Compound; Symmetry; System; Method; Remark; Result; measured
Ga4SbAs3; P-43m; -; DFT (PBE); "doubtful; without LO-TO splitting"; highest-frequency Γ mode without LO–TO splitting 226 cm^-1; -
HfSiO4; Cmmm; -; GW (G0W0 from PBE); -; calculated energy gap 3.87 eV; HfSiO4 (amorphous): band gap = 6.0 eV
MgPbSSe; R3m; -; DFT (PBEsol); -; "volumetric mass density 6.210 g/cm3; avg. NN distance rNN 2.760 Å; unit-cell edge length a 3.984 Å; c 20.00 Å; Mg-site bond length averaged over the 6 nearest neighbours 2.709 Å"; -
AlVScAs; Pm; +1.12% shear, axes [100] and [010]; DFT (PBEsol); -; "N(E) within ~0.2 eV of EF 0.486 states/eV per atom; strain energy per atom 0.374 meV/atom; shear stress σs 0.657 GPa"; -
In4B2P3Sb2As; Cm; -; SCAN; -; calculated energy gap 0.00 eV; -
Ni3PdSi2; P-3m1; -; PET-OMat-S (machine-learned potential); without LO-TO splitting; highest-frequency Γ mode without LO–TO splitting 383 cm^-1; -
ZrHfSe2Te2; -; sheet, +1.5% in-plane biaxial strain; CHGNet 0.3.0 (machine-learned potential); -; "strain energy per atom 1.406 meV/atom; mean in-plane stress (σxx + σyy)/2 (negative in compression) 0.347 N/m"; -
AlGa3O6; Cm; -; MACE-MPA-0 (machine-learned potential); -; min. optical phonon freq. at Γ (imag. as negative) 109.9 cm^-1; -
Mn3Co2NiSi6; Cmmm; -; DFT (PBEsol); -; volume 12.7 Å^3/atom; -
HfTe2; P-3m1; under biaxial strain of +1% in the (0001) plane; rev-vdW-DF2; -; volume 31.5 Å^3/atom; -
Hf2ScKO6; Amm2; at a pressure of 15 GPa; DFT (PBE); -; hole effective mass mh* harmonically averaged over directions 1.651 m_0; -
Bi2Te2S; R-3m; under biaxial strain of +3.6% in the (0001) plane; PET-OMAD-S+D3(BJ) (machine-learned potential); without LO-TO splitting; highest-frequency Γ mode without LO–TO splitting 193 cm^-1; -
Au3Cd; P63/mmc; -; revPBE+D3(BJ); -; volume 17.5 Å^3/atom; Au3Cd (P4/mmm): volume = 17.46 Å³/atom (diffraction)
Mn3CrGe4; R3; -3.6% uniaxial deformation along [0001]; DFT (r2SCAN); -; calculated energy gap 0.00 eV; -
HfZr2N3; P-3m1; -; DFT (PBEsol); -; bulk resistivity × MFP, c direction 7.958 10⁻¹⁶ Ω m²; -
V2LiO4 spinel; -; -1.5% uniaxial deformation along [001]; DFT (LDA); -; net magnetization 0.31 Bohr magnetons per atom; -